DFT results

crystal & symmetry & experimental value & functional & remark & volume [A^3/atom] \\
\hline
cubic Cr & Im-3m & volume = 11.99 Å³/atom (diffraction) & DFT (PBE) & doubtful & 11.5 \\
hexagonal GeO$_2$ & P6$_3$/mmc & GeO2 (P42/mnm): volume = 9.26 Å³/atom (diffraction) & r²SCAN+D3(BJ) & - & 20.6 \\
cubic Si$_3$Ge$_5$ & P-43m & - & DFT (PBE) & - & 22.5 \\
β-HgS & F-43m & volume = 25.05 Å³/atom (diffraction) & DFT-LDA & - & 24.8 \\
3C-GaP & - & volume = 20.24 Å³/atom (diffraction) & GFN1-xTB (tight binding) & - & 22.5 \\
Sn3PbTe4 & Pm-3m & - & r²SCAN+rVV10 & - & 32.3 \\
1T-TiSe$_2$ & - & volume = 21.60 Å³/atom (diffraction) & PBE+D3(BJ) & - & 20.5 \\
α-SnS & Pnma & volume = 24.19 Å³/atom (diffraction) & DFT (PBEsol) & - & 23.4 \\
monoclinic Al$_7$Co & P2/m & - & DFT (PBEsol) & - & 14.8 \\
tetragonal Mn$_2$LaSi$_2$ & I4/mmm & volume = 17.96 Å³/atom (diffraction) & DFT (PBEsol) & - & 16.5 \\
Ge3Si5C4 & Pm & - & DFT (PBE) & - & 13.8 \\
face-centered cubic Pt & - & volume = 15.09 Å³/atom (diffraction) & PBE+rVV10L & - & 15.5 \\
triclinic In$_3$Al$_5$O$_{12}$ & P1 & - & DFT (PBEsol) & - & 9.5 \\
zinc-blende SiGe & - & - & DFT (PBE) & - & 21.9 \\
tetragonal IrCu & P4/mmm & - & revPBE & - & 13.7 \\
HfZrW2N4O4 & P1 & - & DFT (PBEsol) & - & 10.8 \\
trigonal GaAlCu$_2$O$_4$ & P-3m1 & - & r²SCAN+D3(BJ)-ATM & - & 10.3 \\
orthorhombic ZrSn$_2$GeSi$_4$O$_{16}$ & Fmmm & - & MACE-MPA-0 (machine-learned potential) & - & 10.1 \\
alpha-Ti & P6$_3$/mmc & volume = 17.64 Å³/atom (diffraction) & r2SCAN meta-GGA & - & 17.3 \\
monoclinic SrSiN$_2$ & P2$_1$/c & volume = 13.71 Å³/atom (150 K, diffraction) & DFT (PBE) & - & 14.2 \\
cubic Sn$_3$ZrC$_4$ & P-43m & - & PET-OMAD-S (machine-learned potential) & - & 16.1 \\
monoclinic Nb$_4$S$_3$Se$_2$Te$_3$ & Pm & - & PBE+D3(BJ) & - & 21.6 \\
monoclinic ZrLi$_2$O$_3$ & - & - & AM05 & - & 10.1 \\
orthorhombic SnZrGe$_2$O$_8$ & C222 & - & rigid-ion Morse (force field) & - & 12.0 \\
hexagonal Cu$_4$ZnCa & P-6m2 & - & MACE-MPA-0 (machine-learned potential) & - & 15.8 \\
W3GeSi5 & Imm2 & - & PET-MAD-S 1.6 (machine-learned potential) & - & 13.6 \\
monoclinic AlInPSb & Pm & - & SevenNet-l3i5 (machine-learned potential) & - & 28.1 \\
ferroelectric LiTaO3 & R3c & volume = 10.57 Å³/atom (293 K, diffraction) & PET-MAD-S 1.6 (machine-learned potential) & - & 10.5 \\
tetragonal Pb$_2$SSe & P4/mmm & - & DFT (PBEsol) & - & 27.1 \\
tetragonal ZnMnS$_2$ & P4/mmm & - & PET-OMat-S (machine-learned potential) & - & 17.0 \\
trigonal NiPtSi & P3m1 & - & DFT (PBE) & - & 13.8 \\
monoclinic Ti$_2$Hf$_2$N$_4$Br$_3$Cl & Pm & - & optB88-vdW & - & 19.4 \\